{"formula": "ordered AgInTe1.5Se0.5", "sg": "#5", "xc": "r²SCAN+D3(BJ)", "volume per atom [A^3/atom]": 32}
{"formula": "Ta-Cr compound Ta4Cr", "sg": "#166", "xc": "hybrid DFT (HSE06)", "mean density of states in a window of roughly ±0.2 eV centred on EF [states/eV per atom]": 0.841}
{"formula": "Ti2VRh", "sg": "P4/mmm", "xc": "hybrid DFT (HSE06)", "remark": "without LO-TO splitting", "highest Γ-point phonon frequency [cm⁻¹]": 320}
{"formula": "NaAg3ZrSe4", "sg": "P-43m", "xc": "DFT (LDA)", "harmonic average of the effective mass of holes over crystal directions [m₀]": 0.618}
{"formula": "ordered CaSi0.5Ge1.5O5", "sg": "#2", "xc": "TM", "remark": "doubtful: it includes the strain energy of another functional's geometry", "formation enthalpy [eV per atom]": -2.4}
{"formula": "Sn2GeSSe5", "sg": "P3m1", "xc": "HSE06+D3(BJ)", "calculated Eg [eV]": 0.7}
{"formula": "PtCl3I", "sg": "#12", "xc": "rVV10", "bulk modulus [GPa]": 30}
{"formula": "SrYB2O6", "sg": "R-3", "xc": "MACE-MPA-0 (machine-learned potential)", "formation enthalpy [eV per atom]": -2.9}
{"formula": "zinc-blende ZnS", "sg": "F-43m", "case": "+0.8% biaxial strain in the (110) plane", "xc": "DFT (LDA)", "calculated Eg (direct) [eV]": 1.802, "measured": "unstrained ZnS (F-43m): band gap 3.7 eV (295 K, optical transmission)"}
{"formula": "Zr3Co4Ge4", "sg": "Immm", "xc": "DFT (PBEsol)", "formation enthalpy [eV per atom]": -0.7}
{"formula": "LaTi2TaO8 (lanthanum titanium tantalum oxide)", "sg": "#119", "xc": "DFT (PBEsol)", "remark": "doubtful", "in-plane (⊥ c) lattice thermal conductivity at 300 K [W/(m·K)]": 3.155}
{"formula": "Ti-V-Ni compound TiVNi", "sg": "#107", "xc": "vdW-DF3-opt2", "volume per atom [A^3/atom]": 13}
{"formula": "Cd3In2GaP3Se3", "sg": "#8", "xc": "MACE-MPA-0+D3(BJ) (machine-learned potential)", "remark": "without LO-TO splitting", "highest Γ-point phonon frequency [cm⁻¹]": 330}
{"formula": "CdGeSe2", "sg": "#123", "xc": "DFT (r2SCAN)", "volume per atom [A^3/atom]": 23}
{"formula": "ordered Mg0.25Cd0.75Te", "sg": "#156", "xc": "DFT (r2SCAN)", "remark": "without LO-TO splitting", "highest Γ-point phonon frequency [cm⁻¹]": 258}
{"formula": "RuIrO4 (ruthenium iridium oxide)", "sg": "#65", "xc": "revTPSS", "calculated Eg [eV]": 0.0}
{"formula": "CsZnAs", "sg": "Cmcm", "xc": "DFT (PBEsol)", "highest Γ-point phonon frequency of the simulation cell [cm⁻¹]": 232.7}
{"formula": "Cd2HgSTe2", "sg": "I-4m2", "xc": "DFT (PBEsol)", "remark": "without LO-TO splitting", "highest Γ-point phonon frequency [cm⁻¹]": 232}
{"formula": "MgY3N (magnesium yttrium nitride)", "sg": "#221", "xc": "MACE-MPA-0 (machine-learned potential)", "volume per atom [A^3/atom]": 23}
{"formula": "MgAgZn2", "sg": "I4/mmm", "xc": "DFT (PBEsol)", "volume per atom [A^3/atom]": 16}
{"formula": "Ba-In-Ga compound BaIn2Ga2", "sg": "#139", "case": "6 GPa", "xc": "hybrid DFT (HSE06)", "volume per atom [A^3/atom]": 23}
{"formula": "Rb3TaTeSePo2", "sg": "#8", "xc": "DFT (r2SCAN)", "static εr": 8}
{"formula": "CsRbZnSe (cesium rubidium zinc selenide)", "sg": "#216", "xc": "r²SCAN+D3(BJ)-ATM", "lowest zone-center optical phonon frequency (negative if imaginary) [cm⁻¹]": 50.85, "mean clamped-ion dielectric constant": 5.845, "long-wavelength index of refraction (isotropic average)": 2.418, "birefringence Δn (ne − no)": 0.000}
{"formula": "ordered Hg0.5Cd0.5S0.5Se0.5", "sg": "#186", "xc": "N12-SX", "calculated Eg (direct) [eV]": 0.773}
{"formula": "Pt-Cu-Al compound Pt2CuAl", "sg": "#65", "xc": "DFT (PBEsol)", "energy relative to the I4/mmm phase [meV/atom]": 50.48, "Poisson's ratio (Voigt–Reuss–Hill average)": 0.331, "aggregate compressional wave velocity VP [km s⁻¹]": 4.758, "transverse sound velocity vt of the polycrystalline aggregate [km s⁻¹]": 2.393, "Debye temperature derived from elastic moduli [K]": 334.3}
{"formula": "ordered BaGaTa0.5Nb0.5O5", "sg": "#2", "xc": "DFT (PBEsol)", "average electron effective mass [m₀]": 0.84}
{"formula": "ordered Ga0.5Al0.5P0.5Sb0.5", "sg": "#115", "case": "3 GPa", "xc": "DFT (r2SCAN)", "remark": "without LO-TO splitting", "highest Γ-point phonon frequency [cm⁻¹]": 420}
{"formula": "SrMgAg2Si2 (strontium magnesium silver silicide)", "sg": "#164", "xc": "PET-OMat-S (machine-learned potential)", "formation enthalpy [eV per atom]": -0.2}
{"formula": "ordered Ba0.25Sr0.75S", "sg": "#123", "xc": "DFT (PBEsol)", "volume per atom [A^3/atom]": 28}
{"formula": "ScTi2Zn6", "sg": "P6/mmm", "xc": "PET-OMat-S (machine-learned potential)", "volume per atom [A^3/atom]": 16}
{"formula": "Zn6S3TeSe2", "sg": "#5", "xc": "DFT (PBEsol)", "static εr": 10}
{"formula": "Nd2W2O9 (neodymium tungsten oxide)", "sg": "#2", "xc": "DFT (PBEsol)", "mass density [g cm⁻³]": 7.983, "average nearest-neighbor distance ⟨dNN⟩ [angstrom]": 1.929, "cell parameter a [angstrom]": 6.830, "cell length b [angstrom]": 7.100, "lattice parameter c [angstrom]": 7.328, "⟨d⟩ from the Nd site to its 9 NNs [angstrom]": 2.490}